First-principles data

formula & symmetry & system & experiment & theory & remark & result \\
\hline
Pb5Se4Te & C2/m & +1.5% uniaxial strain along [001], other dimensions held & - & r²SCAN & - & strain energy 1.498 meV/atom; uniaxial stress (tension positive) 1.042 GPa \\
BiSbSeTe2 & P2/m & +0.75% uniaxial strain parallel to [010] & - & r²SCAN+D3(BJ) & - & maximum first-shell Bi–neighbour separation r_max 3.062 Å; average lateral strain -0.239 % \\
ZrAgIn & F-43m & - & - & GAM & - & volume 24.2 A^3/atom \\
wurtzite CdSe & P6_3mc & - & volume 28.05 Å³/atom (diffraction) & vdW-DF2 & - & volume 32.3 A^3/atom \\
Al2S2IBr & Cm & - & - & rVV10 & doubtful & hole eff. mass (directional harmonic avg.) 0.734 m0 \\
HgZnTe2 & P-4m2 & +1.5% (001) biaxial strain & - & GGA-PBEsol & without LO-TO splitting & maximum zone-center phonon frequency (no LO-TO splitting) 170 cm⁻¹ \\
Pb4CdTe5 & I4/m & - & - & GFN1-xTB (tight binding) & - & frequency of the lowest Γ-point optical mode (negative values denote imaginary frequencies) 35.83 cm⁻¹ \\
Ge9C5 & R3m & - & - & GGA-PBEsol & - & volume 14.5 A^3/atom \\
InAl2PAs2 & I-4m2 & -2% uniaxial strain along [110] & - & GFN1-xTB (tight binding) & - & volume 23.2 A^3/atom \\
NaAgSe & P6_3/mmc & - & - & GGA-PBEsol & - & volume 21.9 A^3/atom \\
pyrite-type PbO2 & Pa-3 & +4.5% shear strain between [110] and [001] & unstrained PbO2 (P42/mnm): highest zone-centre phonon 653 cm⁻¹ (Raman) & SG4 & without LO-TO splitting & maximum zone-center phonon frequency (no LO-TO splitting) 542 cm⁻¹ \\
Ba2SrInN & P4/mmm & - & - & MACE-MPA-0 (machine-learned potential) & - & heat of formation -0.38 eV per atom \\
RbAlPH & P63mc & +3% biaxial strain in the (0001) plane, other dimensions held & - & B3LYP+SOC & - & computed minimum vertical band gap 3.445 eV; strain energy 13.84 meV/atom; average in-plane normal stress (+ tensile, − compressive) 3.075 GPa \\
HfNiCuAl & F-43m & - & - & r²SCAN & - & frequency of the lowest Γ-point optical mode (negative values denote imaginary frequencies) 129.2 cm⁻¹ \\
AgB & R-3m & - & - & r²SCAN & doubtful & ⟨vF⟩ 8.874 10⁵ m/s \\
chalcopyrite CdSiAs2 & - & under +3% shear between [110] and [001] & - & r²SCAN & without LO-TO splitting & maximum zone-center phonon frequency (no LO-TO splitting) 387 cm⁻¹ \\